When triclinic C₂₆H₁₈Se₂ in P-1 (under 2 GPa pressure) is calculated with MGGAC, the computed smallest valence-to-conduction band gap at the same k-point is 2.201 eV.

We ran GW (G0W0@PBE) on tetragonal bismuth(III) oxybromide (ε_biax = -1.5% in the (001) plane) and found that its computed smallest valence-to-conduction band gap at the same k-point is 4.017 eV and its median optical transition energy E_med is 7.139 eV. In experiments on unstrained BiOBr (P4/nmm), the smallest direct gap is 3.0 eV (293 K, optical absorption).

When tetragonal MgCu₂TiO₄ in I-4 is calculated with HSE06, the computed smallest valence-to-conduction band gap at the same k-point is 2.103 eV and the directional harmonic mean hole mass ⟨1/mh*⟩⁻¹ is 3.339 m₀.

We ran PBEsol on rhombohedral CdGa₄P₄S in R3m (ε_biax = -0.75% in the (10-10) plane) and found that its computed smallest valence-to-conduction band gap at the same k-point is 1.432 eV.

When CO2 in R-3c is calculated with HSE12, the computed smallest valence-to-conduction band gap at the same k-point is 8.983 eV.

When cubic silicon(IV) chloride (SiCl₄) in I-43m (under 1.5 GPa pressure) is calculated with HSE06+D3, the computed smallest valence-to-conduction band gap at the same k-point is 7.453 eV, the directional harmonic mean hole mass ⟨1/mh*⟩⁻¹ is 1.651 m₀ and the median optical transition energy E_med is 11.96 eV.

We ran HSE06 on tetragonal NaIn₃As₂Se₂ in P-4m2 (lattice fixed to that of CuIn₃As₂Se₂) and found that its computed smallest valence-to-conduction band gap at the same k-point is 1.532 eV.

We ran HSE12+SOC on monoclinic CsBe₂I₅ in C2 and found that its computed smallest valence-to-conduction band gap at the same k-point is 5.040 eV, its directional harmonic mean hole mass ⟨1/mh*⟩⁻¹ is 0.748 m₀, its polycrystalline shear modulus in the Voigt-Reuss-Hill approximation is 5.20 GPa, its modulus of elasticity (Hill average) is 12.80 GPa, its νH is 0.231 and its polycrystalline longitudinal elastic wave velocity vl is 1.906 km s⁻¹.

We ran HSE06 on rhombohedral ordered Cd₀.₂Hg₀.₄Zn₀.₄S in R3m (lattice fixed to that of CdHg₂Zn₂Se₅) and found that its computed smallest valence-to-conduction band gap at the same k-point is 1.007 eV.

We ran HSE06 on Sr2Sc2O5 in P4/mmm and found that its computed smallest valence-to-conduction band gap at the same k-point is 3.489 eV.

We ran HSE06 on monoclinic ordered Ba₀.₅Ca₀.₅Al₂O₄ in Pm (ε_biax = -2.25% in the (100) plane) and found that its computed smallest valence-to-conduction band gap at the same k-point is 6.310 eV, its median optical transition energy E_med is 14.16 eV and its mean in-plane stress σ∥ (positive = tensile) is -6.957 GPa.

We ran optPBE-vdW on triclinic C₁₀H₈Br₂F₂N₂Pt in P-1 (under 0.5 GPa pressure) and found that its computed smallest valence-to-conduction band gap at the same k-point is 2.087 eV.

We ran r2SCAN on triclinic C₁₂H₁₂N₂Te₂ in P-1 (under 2 GPa pressure) and found that its computed smallest valence-to-conduction band gap at the same k-point is 1.403 eV.

When LaZnGeI in R-3m is calculated with HSE06+D3, the computed smallest valence-to-conduction band gap at the same k-point is 1.389 eV.

We ran HSE06+D3(BJ) on monoclinic NOFCl₂ in P2₁/c and found that its computed smallest valence-to-conduction band gap at the same k-point is 3.296 eV.

We ran HSE06 on rhombohedral SrMg₂Sb₂O₈ in R-3 and found that its computed smallest valence-to-conduction band gap at the same k-point is 3.897 eV.

When trigonal Pb₅CdSeTe₅ in P3m1 (ε_biax = -1.6% in the (0001) plane) is calculated with HSE03, the computed smallest valence-to-conduction band gap at the same k-point is 1.026 eV.

When triclinic C₁₂H₁₀Cl₂HgN₂O₄ in P-1 (ε_biax = -1.5% in the (001) plane) is calculated with LDA, the computed smallest valence-to-conduction band gap at the same k-point is 2.120 eV.

We ran HSE06 on hexagonal RbYbSe₂ in P6₃/mmc (lattice fixed to that of KYbSe₂) (remark: 4f levels left out) and found that its computed smallest valence-to-conduction band gap at the same k-point is 3.679 eV.

When Sr2LuBiO6 in C2/m is calculated with HSEsol, the computed smallest valence-to-conduction band gap at the same k-point is 3.618 eV.

When orthorhombic Sr₂CdF₆ in Cmce is calculated with r2SCANh, the computed smallest valence-to-conduction band gap at the same k-point is 6.317 eV.

We ran HSE06+D3(BJ) on triclinic Pb₄H₆Cl₁₀Si₄ in P-1 (-1.2% [100] uniaxial strain) and found that its computed smallest valence-to-conduction band gap at the same k-point is 3.064 eV.

We ran r2SCAN on orthorhombic lutetium orthotantalate (LuTaO₄) in Cmc2₁ (lattice fixed to that of LaTaO₄) and found that its computed smallest valence-to-conduction band gap at the same k-point is 4.157 eV.

We ran GW (G0W0@r2SCAN) on rhombohedral GeI₃ in R-3 (lattice fixed to that of SiI₃) and found that its computed smallest valence-to-conduction band gap at the same k-point is 4.000 eV.

When Sn2HfF8 in C2/m (+1.5% biaxial strain in the (001) plane) is calculated with GW (G0W0@HSE06), the computed smallest valence-to-conduction band gap at the same k-point is 7.072 eV.

We ran HSE06@PBE on 2H-LiTaS₂ (uniaxial strain ∥ [1-100]: -1.5%, transverse dimensions constant) and found that its computed smallest valence-to-conduction band gap at the same k-point is 2.067 eV.

We ran HSEsol on rhombohedral LiYbTe₂ in R-3m (remark: 4f levels left out) and found that its computed smallest valence-to-conduction band gap at the same k-point is 2.982 eV.

When monoclinic C₈H₂₀AuF₆N₄P in C2/m (under 3 GPa pressure) is calculated with r2SCAN-L (remark: doubtful: the k-points may have missed a band edge, or a crossing of bands), the computed smallest valence-to-conduction band gap at the same k-point is 3.664 eV.

When a two-dimensional crystal of PtSeTe is calculated with HSE06, the computed smallest valence-to-conduction band gap at the same k-point is 1.311 eV.

When monoclinic HfSnW₂O₁₀ in Cm (lattice fixed to that of HfVW₂O₁₀) is calculated with GW (G0W0@r2SCAN), the computed smallest valence-to-conduction band gap at the same k-point is 1.793 eV.

When cubic CsSrH₃ in Pm-3m (uniaxial strain ∥ [001]: +2%, transverse dimensions constant) is calculated with HSE06@PBE, the computed smallest valence-to-conduction band gap at the same k-point is 3.803 eV.

We ran SCAN0 on orthorhombic barium magnesium tetrafluoride (BaMgF₄) in Cmcm and found that its computed smallest valence-to-conduction band gap at the same k-point is 10.46 eV. Experimentally, BaMgF4 (Cmc21) has an optical gap of 9.5 eV (absorption onset from transmission and excitation spectra).